compound & space group & system & experimental value & method & calculated band gap E_g [eV] \\
\hline
ordered SeIBr0.25Cl0.75 & P1 & - & - & r2SCANh & 1.63 \\
SrBi2ZrO6 & R3 & pressure: 4 GPa & - & DFT-PBEsol & 3.04 \\
Cd2AgAlTe4 & I-42m & in the Mg2AgAlTe4 lattice & - & hybrid DFT (HSE06) & 1.84 \\
ScLiSe2 & R3m & - & - & DFT-PBEsol & 1.13 \\
MgCdHgS3 & P3m1 & - & - & HSE06@PBE & 1.71 \\
Sn3S & R-3c & - & - & hybrid DFT (HSE06) & 0.00 \\
ordered Ga0.25Al0.75N & C2/m & biaxially strained by -1.5% in the (001) plane & Ga0.25Al0.75N (alloy, wurtzite, P63mc): band gap 5.25 eV (film, 300 K, deep-UV photoluminescence) & hybrid DFT (HSE06) & 4.62 \\
LaPdAs & I4_1md & - & - & hybrid DFT (HSE06) & 0.00 \\
spinel ZnGa2O4 & - & uniaxial [110] strain of +3%, laterally clamped & - & B1WC & 3.78 \\
Sc3AlSi2 & Immm & +3.38% shear deformation between [100] and [010] & - & DFT-PBEsol & 0.00 \\
SrGa2O4 & C2 & - & SrGa2O4 (phase not stated): optical gap 4.7 eV (optical absorption) & DD-RSH-CAM & 6.70 \\
Y2ZnSb4 & P-4m2 & - & - & hybrid DFT (HSE06) & 0.00 \\